DFT results

Task: estimate the r2SCAN meta-GGA result for tetragonal BiAsO4 (space group I4_1/a).
Answer: magnetic moment 0.00 μB/atom

Task: estimate the the RPA on formation and cohesion (on r2SCAN's orbitals) result for monoclinic Sc5SbTe5 (space group C2/m).
Answer: cohesive energy by the RPA 4.35 eV per atom and formation energy by the RPA -1.30 eV per atom

Q: What does HSE06 hybrid DFT give for Ge3Se4 (space group C2/m)?
A: The computed band gap is 0.00 eV.

Task: estimate the r2SCAN meta-GGA result for tetragonal RhPrGe3(1 1 2) surface (space group I4mm).
Answer: surface energy 1.03 J/m2

Task: estimate the r2SCAN+rVV10 result for chalcopyrite-type ZnGeP2.
Answer: bulk modulus 87 GPa
As measured, it has a bulk modulus of 79 GPa (energy-dispersive x-ray diffraction in a diamond anvil cell).

Q: What does HSE06 hybrid DFT give for orthorhombic CdSiAsP (space group I2_12_12_1)?
A: The Young's modulus is 100.3 GPa, the shear modulus is 39 GPa and the bulk modulus is 75 GPa.

Task: estimate the r2SCAN meta-GGA result for trigonal MgAs2O6(11-22) surface (space group P-31m).
Answer: surface energy 1.14 J/m2

Task: estimate the r2SCAN meta-GGA result for cubic Sn2Ir(1 1 1) surface (space group Fm-3m).
Answer: work function 4.45 eV

Q: What does AFQMC on cohesion (with the RPA's size correction) give for elpasolite InKRb2F6?
A: The cohesive energy by AFQMC is 3.99 eV per atom and the share of the cohesive energy that comes from correlation is 30 %.

Q: What does HSE06 hybrid DFT give for orthorhombic Pb4LiK3 (space group Cmcm)?
A: The computed band gap is 0.33 eV.

Q: What does r2SCAN meta-GGA give for tetragonal Ni2Mn (space group P4/mmm)?
A: The magnetic moment is 0.96 μB/atom.

Q: What does r2SCAN meta-GGA give for monoclinic Hf4Ca4O11 (space group Pm)?
A: The formation energy is -3.47 eV/atom.

Q: What does AFQMC on cohesion (with the RPA's size correction) give for cubic ZnLiSb?
A: The cohesive energy by AFQMC is 2.39 eV per atom and the share of the cohesive energy that comes from correlation is 52 %.

Q: What does r2SCAN+rVV10 give for 2H-NbS2(0001) surface (space group P6_3/mmc)?
A: The ionization potential is 6.30 eV.

Task: estimate the r2SCAN+rVV10 result for monoclinic Rb2TeS4 (space group C2/m).
Answer: bulk modulus 22 GPa

Q: What does G0W0 with spin-orbit coupling give for orthorhombic ScZnRbTe3 (space group Cmcm)?
A: The computed band gap is 2.05 eV.

Q: What does r2SCAN meta-GGA give for rock-salt GaN(3 1 1) surface?
A: The surface energy is 1.36 J/m2.

Task: estimate the r2SCAN+U result for orthorhombic Co2TeO3F2 (space group Pnma).
Answer: largest altermagnetic splitting 0.15 eV, mean altermagnetic splitting 0.020 eV and lead of the best altermagnetic order over the best other 0.3 meV per magnetic atom

Q: What does r2SCAN meta-GGA give for hexagonal Ni6MgAs4 (space group P-6m2)?
A: The bulk modulus is 152 GPa.

Task: estimate the AFQMC on cohesion (against r2SCAN) result for SrAgP (space group P63/mmc).
Answer: correction by AFQMC to the cohesive energy -0.11 eV per atom

Task: estimate the r2SCAN meta-GGA result for orthorhombic Rh13Ni3 (space group Amm2).
Answer: bulk modulus 243 GPa

Task: estimate the r2SCAN+U result for VO2(B).
Answer: bulk modulus 178 GPa
In the lab, VO2 (C2/m) shows a bulk modulus of 129.1 GPa (nanostructure, X-ray diffraction in a diamond anvil cell).

Q: What does r2SCAN meta-GGA give for orthorhombic Mo4N3 (space group Imm2)?
A: The volume is 10.8 Å³/atom.

Task: estimate the r2SCAN meta-GGA result for cubic RuN(1 1 0) surface (space group F-43m).
Answer: work function 5.11 eV

Task: estimate the r2SCAN+rVV10 result for ScCdIn2 (space group P4/mmm).
Answer: magnetic moment 0.00 μB/atom

Q: What does HSE06 hybrid DFT give for orthorhombic AlPtNaO4 (space group Imma)?
A: The computed least direct gap is 3.73 eV.

Q: What does r2SCAN meta-GGA give for C15 Mo2Zr(3 1 1) surface?
A: The work function is 3.86 eV.

Task: estimate the r2SCAN meta-GGA result for orthorhombic Ga3Ru2Ca (space group Cmcm).
Answer: energy given off on taking up N2 3.13 eV per molecule and mass that the first step takes up as N2 0.9 %

Q: What does r2SCAN meta-GGA give for SrCaPb6 (space group P4/mmm)?
A: The bulk modulus is 41 GPa.

Q: What does r2SCAN meta-GGA give for Sr3(AsO4)2 (space group R-3m)?
A: The density is 4.96 g/cm³, the energy above competing phases is -162 meV/atom and the cohesive energy is 5.12 eV/atom.

Q: What does r2SCAN meta-GGA give for Cd2MnTe3 (space group I-4m2)?
A: The magnetic moment is 0.00 μB/atom.

Task: estimate the r2SCAN+rVV10 result for orthorhombic CdHg2Se2S (space group Cmc2_1).
Answer: magnetic moment 0.00 μB/atom